First-principles data

Crystal	Space group	System	experiment	Theory	Theoretical band gap [eV]
scheelite-type YVO4	-	-	YVO4 (I41/amd): optical gap 4.0 eV (absorption edge, approximate)	AM05	2.9
monoclinic ScBiS3	P2_1/m, No. 11	(100) facet, 18.3-Å-thick slab	-	HISS+SOC	1.2
orthorhombic MgSi2O5	Cmcm, No. 63	-	-	PBEsol	4.3
cubic PtO2	Pa-3, No. 205	(110) facet, 10.4-Å-thick slab	PtO2 (P-3m1): band gap 1.8 eV (nanostructure, quoted from Jin et al.)	HSE06	1.1
monoclinic NaAlSe2	C2/c, No. 15	-	-	MS1	3.5
tetragonal NiAu4	I4/m, No. 87	(110) facet, 13.4-Å-thick slab	-	AM05	0.0
rhombohedral FeCo4	R-3m, No. 166	(0001) facet, 8.0-Å-thick slab	-	BEEF-vdW	0.0
monoclinic ordered Cd0.75Mg0.25S	Cm, No. 8	-	-	HSE06	2.5
monoclinic CrRu2	C2/m, No. 12	(100) facet, 18.5-Å-thick slab	-	PBEsol	0.0
hexagonal SnZnTe2	P6_3mc, No. 186	-	-	GW (G0W0@r²SCAN)	0.6
Ta4WRu	-	thin film exposing the (110) face, thickness ≈ 9 Å, Co substituted for the outermost Ru	-	HSE06	0.0
trigonal Ir2In3	P-3m1, No. 164	(0001) facet, 11.0-Å-thick slab	-	HSE06	0.0
GaAlPAs	P3m1	(11-20) surface, 5.9 Å film	-	HSE06	1.6
tetragonal YCuOSe	P4/nmm, No. 129	-	optical gap 2.58 eV (polycrystal, bulk sample)	mBEEF	1.8
Rh3Pd	P4/mmm	(110) surface, 5.7 Å film	-	HISS	0.0
Li4Ga4S4Te3Se	P1	-	-	HSE06	3.0
trigonal Al4N2PAs	P3m1, No. 156	(11-20) facet, 7.0-Å-thick slab	-	HSE06	2.2
Mg4PdAu2	-	(0001) film, about 15 Å thick (on the ordered crystal's own axes), with Ag for the outermost Mg	-	HSE06	0.0
Nb4Fe2NiPtSn4	I-4	-	-	DD-r²SCANH	0.7
orthorhombic TaNb2Ge6	C222, No. 21	(001) facet, 20.2-Å-thick slab	-	HSE06	0.0
tetragonal WMoGe2Si2	P4/mmm, No. 123	(110) facet, 9.2-Å-thick slab	-	HSE06	0.0
TiRh8	-	thin film exposing the (110) face, ~11 Å thick ({100} of the parent cubic lattice), outermost Rh replaced by Ru	-	HSE06	0.0
orthorhombic Sr3SSe2	Immm, No. 71	-	-	GW (G0W0@r²SCAN)	3.7
rhombohedral MgCd2Zn2Se5	R3m, No. 160	(11-20) facet, 6.2-Å-thick slab	-	optPBE-vdW	1.7
InGaAl3P5	Imm2	(100) surface, 7.8 Å film	-	SCAN+rVV10	1.5
hexagonal ZrAgAl	P-6m2, No. 187	-	-	r2SCAN	0.0
TiAl6	C2/m	(100) surface, 14.2 Å film	-	r2SCAN	0.0
ScZr5N6	C2/m	-	-	HSE06	0.0
rhombohedral In4AlN3P2	R3m, No. 160	(11-20) facet, 7.3-Å-thick slab	-	HSE06	1.3
SrUO4	R-3m	(11-20) surface, 7.8 Å film	-	HISS	4.4
Ti5Ru4Ga	P4/mmm	(110) surface, 6.5 Å film	-	HSE06	0.0
tetragonal RuNiCuAl2	I4mm, No. 107	(100) facet, 7.4-Å-thick slab	-	r2SCAN	0.0